First-principles data

MACE-MPA-0 (machine-learned potential) predicts that Au$_2$BiGaO$_4$ (P$\bar{3}$m1) has a bulk modulus of 97 GPa.

SevenNet-l3i5 (machine-learned potential) gives GaNO$_4$ (P3$_2$21) a bulk modulus of 76 GPa.

SevenNet-l3i5 (machine-learned potential) gives B$_3$P$_2$As (Cmc2$_1$) a bulk modulus of 148 GPa.

r2SCAN predicts that Ga$_3$P$_2$Sb (P3m1) has a bulk modulus of 72 GPa.

PBE predicts that YCu$_2$Lu (Fm$\bar{3}$m) has a bulk modulus of 75 GPa.

PET-OMAD-S (machine-learned potential) predicts that YScAuGa (P$\bar{4}$3m) has a bulk modulus of 83 GPa.

PBE gives α-MnS (Fm-3m) (remark: not the ground state) a bulk modulus of 58 GPa. In the lab, it shows a bulk modulus of 72 GPa (alabandite, powder, isothermal, static compression).

SevenNet-l3i5+D3(BJ) (machine-learned potential) predicts that Al$_4$PAs$_2$Sb (Amm2) has a bulk modulus of 64 GPa.

r2SCAN+D3(BJ) gives MoSnSi (P3$_2$12) a bulk modulus of 174 GPa.

PET-OMAD-S (machine-learned potential) gives TiHf2Si6 (C222) a bulk modulus of 135 GPa.

MACE-MPA-0 (machine-learned potential) predicts that Ba2O3 (I41md) has a bulk modulus of 57 GPa.

MACE-MPA-0+D3(BJ) (machine-learned potential) predicts that Al$_3$As$_2$Sb (Pm) has a bulk modulus of 77 GPa.

PET-OMat-S (machine-learned potential) predicts that Ga$_6$N$_5$P (P3m1) has a bulk modulus of 135 GPa.

PBE predicts that InGaB$_2$N$_4$ (P$\bar{4}$2m) has a bulk modulus of 222 GPa.

PET-MAD-S 1.6 (machine-learned potential) predicts that WN (P63mc) has a bulk modulus of 261 GPa. As measured, WN (P-6m2) has a bulk modulus of 383 GPa.

PBE+D3 predicts that AlBNAs (P$\bar{6}$m2) has a bulk modulus of 71 GPa.

PBE predicts that ordered Mg$_{0.5}$Zn$_{0.5}$O (R$\bar{3}$m) has a bulk modulus of 157 GPa.

PET-OMat-S (machine-learned potential) gives ReCoGe$_2$ (P2$_1$) a bulk modulus of 169 GPa.

PBE predicts that zirconium orthogermanate (P2$_1$) has a bulk modulus of 177 GPa. In the lab, ZrGeO4 (I41/a) shows a bulk modulus of 238 GPa (high-pressure angle-dispersive powder X-ray diffraction).

PET-OMAD-S (machine-learned potential) gives YAlN$_2$ (R$\bar{3}$m) a bulk modulus of 200 GPa.

PBEsol predicts that RuOS (Pmn2$_1$) has a bulk modulus of 219 GPa.

PBEsol predicts that rock-salt SnSe (Fm-3m) has a bulk modulus of 56 GPa. In the lab, SnSe (Pnma) shows a bulk modulus of 31 GPa (isothermal).

CHGNet 0.3.0 (machine-learned potential) gives W$_2$MoO$_9$ (P$\bar{3}$m1) a bulk modulus of 190 GPa.

LDA predicts that SnSi3 (P3m1) (on the lattice of GeSi3) has a bulk modulus of 124 GPa.